{"compound": "Y2O3", "space_group": "R-3c", "method": "GGA-PBEsol", "mean atomic volume [Å3/atom]": 14.3, "experimental value": "Y2O3 (Ia-3): volume = 14.87 Å³/atom (diffraction)"}
{"compound": "Co2NiSi6", "space_group": "P-3m1", "method": "r2SCAN+rVV10", "calculated VBM–CBM gap [eV]": 0.00}
{"compound": "L10 PdZn", "system": "uniaxially strained by +2% along [100], zero transverse strain", "method": "GGA-PBE", "N(E) within ~0.2 eV of EF [states/eV per atom]": 0.246, "average Fermi velocity [10⁵ m/s]": 9.753, "strain energy Es [meV atom⁻¹]": 3.697, "uniaxial normal stress (compression negative) [GPa]": 4.010}
{"compound": "Cs3KAg2Sb2", "space_group": "Pm", "method": "GGA-PBE", "mean atomic volume [Å3/atom]": 41.9}
{"compound": "PbGe3", "space_group": "P3m1", "system": "lattice parameters set to SnGe3 values", "method": "LAK", "N(E) within ~0.2 eV of EF [states/eV per atom]": 0.091}
{"compound": "SnHgS2", "space_group": "P-4m2", "method": "PET-OMat-S (machine-learned potential)", "c11 [GPa]": 48.42, "c12 [GPa]": 34.60, "c13 [GPa]": 37.78, "c33 [GPa]": 45.59, "c44 [GPa]": -86.53}
{"compound": "Li4SrSe2I2", "space_group": "P4/mmm", "system": "+2% uniaxial strain along [110]", "method": "RPBE", "CBM effective mass [m0]": 0.56}
{"compound": "PbSi", "space_group": "I-4m2", "system": "on the lattice of PbGa", "method": "GGA-PBEsol", "N(E) within ~0.2 eV of EF [states/eV per atom]": 0.553, "average Fermi velocity [10⁵ m/s]": 10.78}